First-principles data

rock-salt potassium iodide, at 6 GPa by r²SCAN -> V/N 34.6 A^3/atom [measured: KI (Fm-3m) at ambient pressure: volume = 43.78 Å³/atom (diffraction)]
CoFeCaP2 in I-4m2 by PBE -> V/N 14.3 A^3/atom
AlGa2P3 in Cmc2_1, Cmc21 order with 44% unlike pairs by MACE-MPA-0 (machine-learned potential) -> V/N 20.9 A^3/atom
CoIrRu in P3m1 by PBEsol -> V/N 12.7 A^3/atom
ordered ReS1.25Se0.75 in P3m1 by PBE+D3(BJ) -> V/N 17.6 A^3/atom
ZnSn2O3 in P4/nmm by rev-vdW-DF2 -> V/N 17.3 A^3/atom
LaLuY2O6 in Pm by PBEsol -> V/N 13.8 A^3/atom
ordered Sn0.5Si2.5C in Cm, +3% biaxial strain in the (001) plane by MACE-MPA-0 (machine-learned potential) -> V/N 16.9 A^3/atom
AgMg14Sb in P-6m2, -1% uniaxial strain along [0001] by r²SCAN -> V/N 21.6 A^3/atom
NaLaRu2O6 in Amm2, +2% biaxial strain in the (001) plane by PBE -> V/N 12.2 A^3/atom
Zr3HfC3N in R3m, +1.6% biaxial strain in the (0001) plane by PET-OMAD-S (machine-learned potential) -> V/N 12.6 A^3/atom
YSc4N5 in R-3m by PET-OMAD-S (machine-learned potential) -> V/N 11.8 A^3/atom